Computed values

orthorhombic BaZn₂As₂, elements: metals; r²SCAN (remark: another defect is cheaper); formation energy E_f of the most favorable swap defect between two different elements: 3.20 eV
gallium antimonide-I; HSE06+D3; enthalpy of formation: -0.19 eV/atom; vs experiment: formation enthalpy = -41.9 kJ/mol, or -0.217 eV per atom
La₃Ni₄Br (R3̄m, No. 166); r²SCAN; density: 6.72 g/cm³; formation energy with respect to competing phases: 6 meV per atom; cohesive energy: 4.62 eV/atom; D(EF): 1.03 per eV per atom
Hf₃C₂N(101̄2) surface (P3̄m1, No. 164); RPBE; RPBE adsorption energy of H: 0.03 eV
Cr31Rh5Al4 (P4/mmm); r²SCAN; enthalpy of formation: -0.23 eV/atom
Li3Ba4CuP4 (P63/mmc), gap: HSE06, wavelength: 589, thickness: 500; r2SCAN+rVV10 with independent particles and HSE06's gap; polarization anisotropy of the absorption onset: 0.26 eV; absorption coefficient at 589 nm: 8.86 per μm; maximum theoretical power conversion efficiency (PCE) of a solar absorber layer 500 nm thick: 21.8 %; electronic contribution to the relative permittivity at the independent-particle level: 8.04
Nd₂CuGa₃(112) surface (Imm2, No. 44); GGA-PBEsol; γ_surf: 1.10 J m-2
Ca6Bi2S9 (P-3m1); r2SCAN+rVV10; theoretical energy gap: 1.73 eV